Simulation summary

## UNi2Sn (Fm-3m)
GGA-PBEsol results
average volume per atom: 16 Å³ per atom
experiment: volume = 17.05 Å³/atom (diffraction)

## ordered Rb$_{1.5}$Li$_{0.5}$AgSb (Pm)
MACE-MPA-0 (machine-learned potential) results
average volume per atom: 36 Å³ per atom

## AgAl$_{3}$In$_{2}$Se$_{8}$ (P$\bar{4}$)
PET-OMAD-S+D3(BJ) (machine-learned potential) results
average volume per atom: 24 Å³ per atom

## HgSe (Pmmn)
PET-OMat-S (machine-learned potential) results
average volume per atom: 34 Å³ per atom
experiment: HgSe (F-43m): volume = 27.98 Å³/atom (diffraction)